Q: What does optB88-vdW give for substitutional Sn on the Ge site in GeSi5 in P-1 (1 in 4)?
A: The substitution energy is 0.67 eV.

Task: estimate the HSE result for ScGa3O6 in R3.
Answer: theoretical band gap 4.81 eV

Q: What does GGA-PBEsol give for substitutional In on the Sn site (next to 1 Ge and 3 Si) in ordered Sn0.25Ge0.375Si0.375 in P3m1 (25% In)?
A: The theoretical gap between filled and empty levels is 0.000 eV.

Q: What does GGA-PBE give for the CuIn2(010) surface in C2/m (5.3 Å film) (remark: doubtful)?
A: The density of states within about 0.2 eV of the Fermi level is 0.498 states/eV per atom.

Task: estimate the GGA-PBEsol result for KMgSb in P4/nmm.
Answer: lattice constant a 4.781 Å, lattice constant c 8.218 Å, density 3.274 g/cm³, mean distance to the nearest neighbour 3.141 Å and mean distance from Sb to its 4 nearest neighbours 2.915 Å
In experiments on it, a = 4.812, c = 8.202 Å (diffraction).

Q: What does r²SCAN give for the GaBP2(11-20) surface in R3m (7.1 Å film)?
A: The surface energy is 0.75 J/m2.

Task: estimate the PBE+D3(BJ) result for the CaMg2Sb2(0001) surface in P-3m1 (22.4 Å film).
Answer: electron affinity 2.79 eV

Task: estimate the r²SCAN result for the (100) surface of eta2-AlCu in C2/m (8.9 Å film).
Answer: density of states within about 0.2 eV of the Fermi level 0.324 states/eV per atom

Task: estimate the GGA-PBE result for a neutral Si vacancy (site 3 of 3) in SnSi3Ge4 in P3m1 (32-atom cell, from the pure elements) (remark: doubtful: it includes the strain energy of another functional's geometry).
Answer: defect formation energy 1.77 eV

Q: What does r²SCAN give for Hf5Zr in P-6m2?
A: The density of states within about 0.2 eV of the Fermi level is 0.667 states/eV per atom.

Q: What does revPBE give for the CsCl-type RuTi(110) surface (13.1 Å film)?
A: The density of states within about 0.2 eV of the Fermi level is 0.637 states/eV per atom.

Q: What does GGA-PBEsol give for P substituting for Te (site 1 of 2) in Cu4SeTe3 in P-6m2 (1 in 12)?
A: The substitution energy is 0.27 eV.

Task: estimate the DFT-LDA result for an atomically thin sheet of GeSb2STe3 (remark: doubtful).
Answer: electron affinity 4.89 eV

Q: What does r²SCAN give for Ga3Al3As4P2 in P1 (remark: doubtful)?
A: The mean electron mass is 0.36 m_e.

Q: What does DFT-LDA give for substitutional Zr on the Hf site in C49 HfSi2 (25% Zr)?
A: The density of states within about 0.4 eV of the Fermi level is 0.247 states/eV per atom.

Task: estimate the GGA-PBEsol result for In2Hf2O7 in C2/m.
Answer: shortest distance between two atoms 1.905 Å

Task: estimate the GGA-PBEsol result for Ti2Al3Si in Pm.
Answer: density of states within about 0.4 eV of the Fermi level 0.604 states/eV per atom and energy of mixing from TiSi2 and TiAl2 in the Cmcm structure 21.53 meV/atom

Task: estimate the r²SCAN result for the (010) surface of LiCoF4 in P21/c (7.2 Å film) (remark: not the ground state).
Answer: electron affinity 7.08 eV

Q: What does r²SCAN give for a neutral Al vacancy (next to 3 As and 1 P) in ordered In0.5Al0.5P0.75As0.25 in R3m (32-atom cell, from the pure elements) (remark: doubtful)?
A: The defect formation energy is 4.45 eV.

Task: estimate the GGA-PBEsol result for a neutral C vacancy (site 3 of 5) in TiSi4C5 in R3m (40-atom cell) (remark: doubtful: the moment doesn't fit the electron count, so bands are partly filled on this k-mesh).
Answer: net spin moment of the cell 0.626 μB and largest spin moment on one atom 0.161 μB

Task: estimate the r²SCAN result for the (010) surface of TaNb2CN2 in Imm2 (4.4 Å film).
Answer: work function 3.15 eV

Task: estimate the DFT-LDA result for rutile GeO2 in P42/mnm (remark: doubtful: it includes the strain energy of another functional's geometry).
Answer: energy of formation -2.05 eV/atom
In the lab, it shows a formation enthalpy of -580 kJ/mol (tetragonal, 298 K).

Task: estimate the DFT-LDA result for cuprite (Cu2O).
Answer: theoretical widest gap near the Fermi level 0.537 eV and theoretical gap between filled and empty levels 0.537 eV
Experiment gives it a band gap of 2.17 eV (cuprite).

Task: estimate the r²SCAN result for substitutional As on the Sn site (next to 2 Ge and 2 Sn) in ordered Sn0.5Ge0.25Si0.25 in Pmm2 (12.5% As).
Answer: density of states within about 0.4 eV of the Fermi level 0.156 states/eV per atom

Q: What does r²SCAN give for substitutional Se on the C site (site 1 of 2) in Ta6C2N in P312 (1 in 6)?
A: The lattice constant a is 5.442 Å, the lattice constant c is 4.978 Å, the mean distance from the doped site to its 6 nearest neighbours is 2.406 Å and the change in volume per atom is 4.308 %.

Task: estimate the SCAN result for substitutional P on the Se site in NaSbSe2 in R-3m (1 in 32).
Answer: theoretical gap between filled and empty levels 0.000 eV

Task: estimate the DFT-LDA result for the wurtzite AlP(10-10) surface (6.6 Å film).
Answer: mean distance to the nearest neighbour 2.293 Å, distance between the film's outermost nuclei 4.839 Å and shortest distance between two atoms 2.254 Å

Task: estimate the GGA-PBE result for a slab model of the (11-20) surface of NaYF4 (about 8 Å thick ({110} on the underlying cubic axes), with Tl for the outermost Y).
Answer: ionization energy 7.71 eV

Task: estimate the GGA-PBE result for La substituting for Zr in Hf2ZrTiO8 in I-42m (1 in 4).
Answer: theoretical widest gap near the Fermi level 3.269 eV and theoretical gap between filled and empty levels 0.000 eV

Q: What does GGA-PBEsol give for a (111) film of Au3Cu (about 9 Å thick, with Mg for the outermost Au) (remark: doubtful)?
A: The density of states within about 0.2 eV of the Fermi level is 0.394 states/eV per atom.

Q: What does HSE06@PBE give for the α-cristobalite SiO2(001) surface (6.9 Å film)?
A: The theoretical smallest direct gap is 5.601 eV.
Experimentally, bulk SiO2 (P42/mnm) has an optical gap of 8.75 eV (single crystal, 290 K, optical absorption threshold).

Q: What does rev-vdW-DF2 give for the (101) face of cooperite (PtS) (18.1 Å film)?
A: The ionization energy is 5.64 eV.